DFT results

A (001)-oriented surface of scheelite-type RbTcO4 (6.5 Å thick) was studied in PBEsol, where its ⟨dNN⟩ equals 1.909 Å, its film thickness measured between the outermost atomic centers equals 5.091 Å and its shortest interatomic distance equals 1.705 Å. Within HSE06@PBE, a (100)-oriented surface of Li2GeO3 (Cmc2_1) (14.5 Å thick) is found to have a computed Eg of 5.65 eV. Experiment gives bulk Li2GeO3 (Cmc21) an optical gap of 6.0 eV.